DFT results

compound & symmetry & system & theory & result & experimental value \\
\hline
ordered In$_{0.5}$Ga$_{0.5}$N & Cm & -0.8% uniaxial strain parallel to [100] & PBE & harmonic mean of the directional hole effective masses 0.142 m_0; elastic strain energy 0.563 meV/atom; uniaxial stress (tension positive) -1.542 GPa & - \\
Pt$_2$Si$_3$ & P6$_3$/mmc & ε$_{biax}$ = -0.8% in the (0001) plane & PBE & lattice parameter along the a axis 3.907 Å; cell length c 12.15 Å; theoretical density 9.811 g/cm^3; average distance from each atom to its closest neighbor 2.467 Å; minimum first-shell distance around Si 2.424 Å; longest Si–X distance (X = first-shell neighbor) 2.637 Å & Pt2Si3 (P63/mmc): a = 3.841, c = 11.924 Å (film, X-ray diffraction) \\